Within GGA-PBEsol, a 2D sheet of PdPtSe2S2 (remark: without LO-TO splitting) is found to have a highest Γ-point phonon frequency of 423 cm-1.
Within AM05, BAl2N3 (P63mc) is found to have a hole eff. mass (directional harmonic avg.) of 0.795 m0.
A 2D sheet of TaS2 was studied in WC, where its density of states within about 0.2 eV of the Fermi energy equals 0.517 states/eV per atom.
Ruddlesden-Popper Sr2SnO4 (I4/mmm) (-0.8% equibiaxial strain in (110)) was studied in rigid-ion Morse (force field), where its atomic volume equals 14.9 Å³/atom.
L10 AlMn was studied in GGA-PBE, where its net magnetization equals 1.17 μ_B/atom.
Within LDA, SnCdSeTe (P4/mmm) is found to have an atomic volume of 26.1 Å³/atom.
Ge9SnSi2 (Cm) (uniaxial [010] strain of +1.5%) was studied in optB88-vdW, where its atomic volume equals 24.7 Å³/atom.
NaLaTi2O6 (P4/mmm) (uniaxial [010] strain of +2.4%, laterally clamped) was studied in GGA-PBEsol, where its theoretical minimum direct energy gap equals 2.241 eV.
Within LDA, Sb2WO6 (Aea2) (-3% equibiaxial strain in (001)) is found to have a cell length a of 5.131 Å, a b lattice parameter of 16.07 Å, a cell length c of 5.478 Å, a density of 7.694 g/cm³, an average nearest-neighbor distance ⟨dNN⟩ of 1.919 Å and a shortest center-to-vertex distance in the W coordination polyhedron of 1.792 Å. When unstrained Sb2WO6 (tungstibite, P21212) is measured, the density is 6.9 g/cm³ (single crystal).
CoAl (Cm) was studied in SevenNet-0 (machine-learned potential), where its enthalpy of formation equals -0.47 eV per atom. Experimentally, CoAl (Pm-3m) has a formation enthalpy of -113 kJ/mol.
BaSrOS (P4/mmm) was studied in GGA-PBE (remark: doubtful), where its hole eff. mass (directional harmonic avg.) equals 1.165 m0.
Cd3ZnSe2Te2 (Cm) (uniaxial [001] strain of -2%) was studied in GGA-PBE, where its electron effective mass m* equals 0.05 m0.
VHI (P63/mmc) was studied in GGA-PBEsol, where its enthalpy of formation equals 0.05 eV per atom.
2H delafossite CuAlO2 was studied in SevenNet-l3i5 (machine-learned potential), where its atomic volume equals 10.2 Å³/atom. In experiments on it, the volume is 9.99 Å³/atom (diffraction).
akimotoite (MgSiO3) (R-3) was studied in MS2, where its total-energy difference E − E_Imm2 equals -142.2 meV per atom.
HgPbSe2 (P4/mmm) (lattice parameters set to HgPbS2 values) was studied in vdW-DF2 (remark: without LO-TO splitting), where its highest Γ-point phonon frequency equals 137 cm-1.
Within GGA-PBE, Ba2ZrTiO6 (P4/mmm) is found to have an enthalpy of formation of -3.18 eV per atom.
Within PBE+D3(BJ), Hg2Ga2SSe3 (P3m1) is found to have an enthalpy of formation of -0.16 eV per atom.
Within GGA-PBEsol, ScNbMo2Fe2 (Imm2) (uniaxial [010] strain of +0.5%) is found to have an atomic volume of 14.9 Å³/atom.
Within GGA-PBEsol, Ga3P2As (Imm2) is found to have an incompressibility of 80 GPa.
Within GGA-PBE, TiO2 (P42/nmc) (lattice parameters set to HfO2 values) is found to have a hole eff. mass (directional harmonic avg.) of 1.378 m0. Measurements on unstrained TiO2 (anatase, I41/amd) find a hole mass of 0.8 m_e (298 K).
tetragonal K2SnBr6 (P4/mnc) (-2.4% equibiaxial strain in (001)) was studied in GGA-PBE, where its cell length a equals 7.369 Å, its cell length c equals 11.46 Å, its density equals 3.608 g/cm³, its average nearest-neighbor distance ⟨dNN⟩ equals 2.843 Å, its shortest center-to-vertex distance in the Sn coordination polyhedron equals 2.640 Å and its maximum first-shell bond length around tin equals 2.677 Å. Experiment gives unstrained K2SnBr6 (phase not stated) a density of 3.783 g/cm³.
Within HSE06, a 2D sheet of MoTe2 (in-plane strain: -2.4%, biaxial) is found to have a theoretical band gap of 1.60 eV.
Within GGA-PBEsol, ScInGa2O6 (R3) (under 3 GPa pressure) is found to have an electron effective mass m* of 0.29 m0.